Q: What does GGA-PBEsol give for TiTe (P-6m2)?
A: The volume is 20 Å3/atom.
Experimentally, TiTe (P63/mmc) has a volume of 20.34 Å³/atom (diffraction).

Task: estimate the CAM-B3LYP result for CdZn5SSe5 (P3m1).
Answer: theoretical VBM–CBM gap 4.9 eV

Q: What does r²SCAN give for Ru₆Ag₆CuNi₃ (Fmm2)?
A: The enthalpy of formation is 0.4 eV atom⁻¹.

Q: What does SevenNet-0 (machine-learned potential) give for BaCa₂CdSi₂O₈ (P3̄m1)?
A: The enthalpy of formation is -2.7 eV atom⁻¹.

Task: estimate the LDA result for W3PtS6Se2 (C2/m).
Answer: theoretical VBM–CBM gap 0.0 eV

Q: What does r2SCAN+rVV10 give for ordered WVSe₁.₅Te₂.₅ (P3m1)?
A: The electronic DOS in a window of about ±0.4 eV centered on the Fermi energy is 0.261 states/eV per atom, the spin polarization near E_F is 16.65 % and the highest spin moment of any atom is 1.162 μB.

Task: estimate the r²SCAN result for VWO₄ (Pmn2₁).
Answer: electronic DOS in a window of about ±0.4 eV centered on the Fermi energy 0.363 states/eV per atom, spin polarization near E_F 43.72 % and highest spin moment of any atom 1.464 μB

Task: estimate the HSE06 result for Pb₃Mg₃S₂Se₄ (Cm).
Answer: theoretical VBM–CBM gap 1.8 eV

Task: estimate the HSE06 result for BaSnCl₄ (P4/mmm).
Answer: C33 65.19 GPa, C44 4.65 GPa, polycrystalline Poisson's ratio ν (Hill average) 0.370, polycrystalline P-wave velocity 3.661 km s⁻¹, S-wave velocity of the polycrystalline material 1.660 km s⁻¹ and θ_D from the mean sound velocity 179.0 K

Q: What does GGA-PBEsol give for Ba2Ga3Al4Ge (P-4m2) (+1.5% biaxial strain in the (001) plane)?
A: The electronic DOS in a window of about ±0.2 eV centered on the Fermi energy is 0.243 states/eV per atom, the E_strain is 3.050 meV atom⁻¹ and the mean biaxial stress (tension positive) is 1.474 GPa.

Q: What does GGA-PBEsol give for γ′-TiCo₃ (-0.75% axial strain in the [111] direction) (remark: doubtful)?
A: The net magnetization is 0.1 μ_B/atom.

Q: What does GGA-PBEsol give for La₂Pt₃Hg₃ (Amm2) (biaxial ε_∥ = -2.4%, (001) plane)?
A: The electronic DOS in a window of about ±0.2 eV centered on the Fermi energy is 0.517 states/eV per atom, the E_strain is 10.03 meV atom⁻¹ and the mean biaxial stress (tension positive) is -3.098 GPa.